Calculated properties

[PBE] KLaTi2O6 in Amm2, -2% uniaxial strain along [001]: volume = 12 A^3/atom
[GW (G0W0 from PBE)] NbO₄Y in P4̄m2: computed VBM–CBM gap = 3.0 eV [experiment: NbO4Y (monoclinic fergusonite, C2/c): band gap 4.55 eV (powder, UV-vis diffuse reflectance)]
[LDA] rock-salt AgF in Fm-3m, -1.2% uniaxial strain along [001]: average electron speed at the Fermi level = 2.274 10⁵ m/s, E(ε) − E(0) = 0.171 meV/atom, σ (uniaxial, tension positive) = -0.397 GPa
[PBE+D3(BJ)] CdI2-type PtSe₂: volume = 20 A^3/atom [experiment: volume 20.18 Å³/atom (diffraction)]